Calculated properties

compound	symmetry	system	functional	remark	computed band gap in LDA [eV]	lab value
CsOH·2H2O	P4mm	compare: structure	DFT-LDA	-	4.68	-
tetragonal K2BaSiO4	I4/mcm, #140	compare: mixture	DFT-LDA	-	2.09	-
Ho4OsZn3	Im-3m	compare: mixture	DFT-LDA	4f levels left out	0.00	-
cubic RbAu	Pm-3m, #221	compare: elements	DFT-LDA	-	0.00	-
MgBe3SiC3	P21/m	compare: mixture	DFT-LDA	-	1.63	-
orthorhombic HfZr5Ir3	Fmmm, #69	compare: mixture	DFT-LDA	-	0.00	-
hexagonal Ba3Y2UO9	P6_3/mmc, #194	compare: mixture	DFT-LDA	-	2.02	-
SrSe7O15	Pm	compare: mixture	DFT-LDA	-	2.90	-
rhombohedral CsYCdTe3	R3m, #160	compare: structure	DFT-LDA	-	1.08	-
Al17Mo4S32	R3m	compare: mixture	DFT-LDA	-	0.00	-
RbBF4	Pnma	compare: elements	DFT-LDA	-	8.16	-
orthorhombic U2MoB6	Pbam, #55	compare: elements	DFT-LDA	-	0.00	-
cubic perovskite CsZnF3	-	compare: structure	DFT-LDA	-	3.83	-
monoclinic Li2CdCl4	P2_1/m, #11	compare: mixture	DFT-LDA	-	3.89	-
Li4SnS4	I-4	compare: structure	DFT-LDA	-	2.24	Li4SnS4 (orthorhombic, Pnma): band gap 3.54 eV
cubic CdZrF6	Fm-3m, #225	compare: mixture	DFT-LDA	-	5.87	-
Ti2GaC MAX phase	P6_3/mmc, #194	compare: mixture	DFT-LDA	-	0.00	-
tetragonal MgRh2H6	I4/mmm, #139	compare: mixture	DFT-LDA	-	0.00	-
Na2S	Pnma	compare: structure	DFT-LDA	-	2.22	-
cubic Pd3Sb	Fm-3m, #225	compare: mixture	DFT-LDA	-	0.00	-
epsilon-TiH2	-	compare: elements	DFT-LDA	-	0.00	TiH2 (Fm-3m): band gap 0 eV (metallic, no gap)
cubic CaHfF6	-	compare: unasked	DFT-LDA	-	7.37	-
c-Zr3N4	-	compare: structure	DFT-LDA	-	0.79	band gap 1.6 eV (cubic Th3P4 type, direct; spectroscopy combined with theory, soft X-ray spectroscopy)
orthorhombic ZnSiO3	Cmme, #67	compare: mixture	DFT-LDA	-	3.46	-
rhombohedral Mg3TeSe2	R3m, #160	compare: mixture	DFT-LDA	-	1.60	-
NaNbSe2	P63/mmc	compare: elements	DFT-LDA	-	0.47	-
orthorhombic Si7B6O23	Ima2, #46	compare: mixture	DFT-LDA	-	6.07	-
SrTa2O6	P4/mmm	compare: structure	DFT-LDA	-	2.17	SrTa2O6 (phase not stated): band gap 4.4 eV (powder)
cubic Co4ZnAl3	Im-3m, #229	compare: mixture	DFT-LDA	-	0.00	-
tetragonal YNi2Ge2	I4/mmm, #139	compare: unasked	DFT-LDA	-	0.00	-
Tl2PtI6	P4/mnc	compare: mixture	DFT-LDA	-	0.59	-
cubic IrSbTe	P2_13, #198	compare: elements	DFT-LDA	-	0.55	-